Computed values

PBEsol run on AlTaO4 (aluminum tantalum oxide) (Cmc2_1), pressure: 5 GPa finished: cell volume per atom = 11.5 Å³/atom; vs expt.: AlTaO4 (C2/m) at ambient pressure: volume 11.73 Å³/atom (diffraction)
MACE-MPA-0 (machine-learned potential) run on rutile HfO2 (P4_2/mnm), +2.4% biaxial strain parallel to (001) finished: cell volume per atom = 13.2 Å³/atom; vs expt.: unstrained HfO2 (P21/c): volume 11.53 Å³/atom (diffraction)
GFN1-xTB (tight binding) run on SnPbSi6 (tin lead silicide) (R3m), -1% biaxial strain parallel to (0001) finished: cell volume per atom = 24.3 Å³/atom
PBEsol run on Li4O8SeTe (Amm2), -1.5% biaxial strain parallel to (001) finished: cell volume per atom = 11.3 Å³/atom
r2SCAN run on Cu-Zn-Bi compound Cu6ZnBi (Pmm2), +1% biaxial strain parallel to (010) finished: cell volume per atom = 14.0 Å³/atom
PBEsol+D3(BJ) run on CGe (P6_3/mmc), NiAs-type input structure finished: cell volume per atom = 10.2 Å³/atom
PBEsol run on ThAu (Cmcm), +1.5% biaxial strain in the (001) plane finished: cell volume per atom = 25.4 Å³/atom
PBE run on GeMg4O8Si (P3m1) finished: cell volume per atom = 11.1 Å³/atom
PBEsol run on cuprite Cu2O, +1.2% biaxial strain parallel to (110) finished: cell volume per atom = 12.6 Å³/atom; vs expt.: unstrained Cu2O (Pn-3m): volume 12.96 Å³/atom (diffraction)
PET-OMat-S (machine-learned potential) run on Fe-Co-Pt compound FeCoPt (P3m1) finished: cell volume per atom = 13.1 Å³/atom
SevenNet-0 (machine-learned potential) run on AsSbZn3 (Pm-3m) finished: cell volume per atom = 23.0 Å³/atom
PBE run on Ta2SiGe (Pmmm) finished: cell volume per atom = 16.4 Å³/atom
SevenNet-0 (machine-learned potential) run on CsNaOs4O12 (I-4m2) (remark: doubtful) finished: cell volume per atom = 14.8 Å³/atom
MACE-MPA-0 (machine-learned potential) run on spinel MgNi2O4 finished: cell volume per atom = 10.4 Å³/atom
WC run on InYN2 (R3m) finished: cell volume per atom = 16.9 Å³/atom
PBEsol run on TaCrP8 (tantalum chromium phosphide) (C2) finished: cell volume per atom = 15.8 Å³/atom
PBE run on Ga5AlN6 (gallium aluminum nitride) (Cm), pressure: 5 GPa finished: cell volume per atom = 11.3 Å³/atom
MACE-MPA-0 (machine-learned potential) run on CaCuSnO4 (calcium copper tin oxide) (I4mm), pressure: 1.5 GPa finished: cell volume per atom = 12.0 Å³/atom
Tersoff (force field) run on ordered Si0.5Ge0.5 (P3m1), uniaxial strain ε = -0.5% along [1-100] finished: cell volume per atom = 21.2 Å³/atom
PBEsol run on ZrS2 (zirconium sulfide) (I4_1/amd) finished: cell volume per atom = 22.9 Å³/atom
PET-OMat-S (machine-learned potential) run on Na2CuCl3 (sodium copper chloride) (P-3m1) finished: cell volume per atom = 20.6 Å³/atom
MACE-MPA-0 (machine-learned potential) run on B1 OZn, initial structure: rock salt finished: cell volume per atom = 10.2 Å³/atom; vs expt.: OZn (P63mc): volume 11.90 Å³/atom (293 K, diffraction)
PBE run on Na2TaNbO6 (sodium tantalum niobium oxide) (P4/m) finished: cell volume per atom = 12.2 Å³/atom
PET-OMat-S+D3(BJ) (machine-learned potential) run on InGa3Se3S (P3m1), -2% biaxial strain in the (0001) plane finished: cell volume per atom = 24.2 Å³/atom